Compound; Space group; Functional; Result; experiment
Cs2NaInAt6; Fm-3m; r2SCAN+rVV10; "EFG V_zz (Cs) 0.00 ×10²¹ V/m²; EFG V_zz (Na) 0.00 ×10²¹ V/m²; EFG V_zz (In) 0.00 ×10²¹ V/m²; EFG V_zz (At) 89.4 ×10²¹ V/m²; EFG asymmetry parameter η at the At site 0.00"; -
Sr3Cu3Zn; Cmcm; r2SCAN; computed bandgap 0.00 eV; -
Sr4SeBr6; P42/nmc; r2SCAN+rVV10; "energy above the ground-state hull 50 meV/atom; cohesive energy of the solid 4.13 eV/atom; density 3.97 g/cm^3"; -
fluorite-type TiH2; -; r2SCAN; formation energy from the elements -0.54 eV/atom; formation enthalpy = -144.4 kJ/mol (powder, experimental value quoted from a compilation)